* ε-Ti₂N (P4₂/mnm, tetragonal): rSCAN (remark: doubtful: it includes the strain energy of another functional's geometry) formation energy from the elements -1.49 eV/atom; vs experiment: formation enthalpy -397.4 kJ/mol, or -1.373 eV/atom (handbook value quoted as experimental)
* AuAg (P4/nmm, tetragonal): DFT-LDA volume 16.5 A^3/atom
* BaZrWO₆ (P312, trigonal): HSE06 hybrid DFT softest optical mode frequency at q = 0 (negative if unstable) 48.22 cm-1
* Lu₂TeH₄ (R3̄m, rhombohedral): GGA-PBEsol calculated density 9.300 g cm⁻³, ⟨d_NN⟩ 2.256 Å, a-axis length 3.693 Å, cell parameter along the c axis 21.84 Å, average distance from the Lu site to its 7 nearest neighbors 2.207 Å
* Ti₂InN MAX phase: rev-vdW-DF2 D(E) averaged from about 0.2 eV below to about 0.2 eV above E_F 0.585 states/eV per atom
* MnPd₂PtO₆ (Cmmm, orthorhombic), +1.5% (001) biaxial strain, out-of-plane dimension fixed: GGA-PBEsol (remark: doubtful) elastic strain energy 5.959 meV atom⁻¹, average in-plane stress (tensile positive) 5.375 GPa
* SrRhF₆ (R3̄, rhombohedral), at the lattice parameters of CaRhF₆: SevenNet-l3i5 (machine-learned potential) softest optical mode frequency at q = 0 (negative if unstable) 104.7 cm-1
* Ba₂VO₄ (I4/mmm, tetragonal), ε_biax = +2% in the (100) plane: PBEsol+DMFT calculated band-gap energy 0.00 eV
* PdSiS3 (C2/m): DFT-LDA (remark: without LO-TO splitting) highest optical phonon frequency at Γ 567 cm-1
* Mn₄Rh₄BiSb₃ (P4̄3m, cubic): HSE03 volume 19.6 A^3/atom
* Sn₇C₃ (Imm2, orthorhombic): PET-OMat-S (machine-learned potential) softest optical mode frequency at q = 0 (negative if unstable) 24.85 cm-1
* ZnCd₄SSe₄ (Imm2, orthorhombic): GGA-PBEsol K_0 56 GPa